Calculated properties

Q: What does SOGGA give for Y₄CuAuZn₂ (Pmm2, #25) (in the Y₄CdAuZn₂ lattice)?
A: The density of states within about 0.2 eV of the Fermi level is 0.768 states/eV per atom.

Q: What does HSE06 hybrid DFT give for CoNi2Al (P4/mmm) (on the lattice of CoNi2Ga)?
A: The density of states within about 0.2 eV of the Fermi level is 0.315 states/eV per atom, the spin polarisation near the Fermi level is -23.28 % and the largest spin moment on one atom is 1.865 μB.

Task: estimate the MN15-L result for NiAgIn₄ (P4/mmm, #123).
Answer: density of states within about 0.2 eV of the Fermi level 0.351 states/eV per atom

Task: estimate the HSE06 hybrid DFT result for Au4Ag2Bi3 (C2/m).
Answer: density of states within about 0.2 eV of the Fermi level 0.338 states/eV per atom

Task: estimate the r2SCAN+rVV10 result for VAg₃ (Pm3̄m, #221).
Answer: density of states within about 0.2 eV of the Fermi level 0.501 states/eV per atom, mean Fermi velocity 3.936 10⁵ m/s, spin polarisation near the Fermi level 24.79 % and largest spin moment on one atom 2.786 μB

In the lab, unstrained MnSi (B20, P213) shows an ordered moment of 0.4 μB (for Mn, approximate, helical ordered state).
Task: estimate the DFT (PBEsol) result for B20 manganese silicide (+1% biaxial strain parallel to (110), zero out-of-plane strain).
Answer: density of states within about 0.2 eV of the Fermi level 0.673 states/eV per atom, spin polarisation near the Fermi level -41.01 %, largest spin moment on one atom 0.986 μB, energy relative to the unstrained cell 3.405 meV/atom and mean in-plane stress, positive in tension 5.122 GPa

Task: estimate the BEEF-vdW result for Co₇Si (Fm3̄m, #225).
Answer: density of states within about 0.2 eV of the Fermi level 1.243 states/eV per atom, spin polarisation near the Fermi level -70.74 % and largest spin moment on one atom 1.660 μB

Task: estimate the HSE06+D3(BJ) result for TaPt₂S₃Se₃ (Cm, #8) (ε_biax = +1.2% in the (100) plane).
Answer: density of states within about 0.2 eV of the Fermi level 0.308 states/eV per atom

Q: What does DFT (PBEsol) give for ordered SrPt₂Sn₀.₅Ge₀.₅Si (P4̄m2, #115)?
A: The density of states within about 0.2 eV of the Fermi level is 0.429 states/eV per atom.

Q: What does HISS give for Ti₂Cu₃ (I4/mmm, #139) (ε_biax = +0.5% in the (001) plane)?
A: The density of states within about 0.2 eV of the Fermi level is 0.364 states/eV per atom and the spin polarisation near the Fermi level is -12.86 %.

As measured, FePt (P4/mmm) has an ordered moment of 2.8 μB (for Fe, by neutron diffraction, on a bulk sample).
Task: estimate the r2SCAN meta-GGA result for L10 FePt (P4/mmm).
Answer: density of states within about 0.2 eV of the Fermi level 0.620 states/eV per atom, mean Fermi velocity 5.311 10⁵ m/s, spin polarisation near the Fermi level -55.42 % and largest spin moment on one atom 3.241 μB

Q: What does r2SCAN meta-GGA give for WAs2 (Cmc21) (-0.5% uniaxial strain along [001])?
A: The density of states within about 0.2 eV of the Fermi level is 0.182 states/eV per atom, the energy relative to the unstrained cell is 0.320 meV/atom and the uniaxial stress, positive in tension is -1.124 GPa.

Task: estimate the r2SCAN meta-GGA result for HfPdAgAl (F-43m).
Answer: density of states within about 0.2 eV of the Fermi level 0.368 states/eV per atom, mean Fermi velocity 5.497 10⁵ m/s, shear modulus (Hill average) 29.24 GPa, Young's modulus (Hill average) 82.39 GPa, elastic constant C11 164.4 GPa and elastic constant C12 143.9 GPa

Q: What does DFT (PBEsol) give for Co₂Pt₂NiAl₅ (Amm2, #38) (ε_[010] = -1.2%, uniaxial)?
A: The density of states within about 0.2 eV of the Fermi level is 0.528 states/eV per atom, the spin polarisation near the Fermi level is -2.33 %, the energy relative to the unstrained cell is 0.877 meV/atom and the uniaxial stress, positive in tension is -1.900 GPa.

Q: What does BLYP give for ordered Nb₂In₀.₅Ga₀.₅C (P6̄m2, #187)?
A: The density of states within about 0.2 eV of the Fermi level is 0.467 states/eV per atom.

Q: What does AM05 give for La₄O₃ (I4/mmm, #139) (ε_biax = +1% in the (001) plane)?
A: The density of states within about 0.2 eV of the Fermi level is 0.725 states/eV per atom.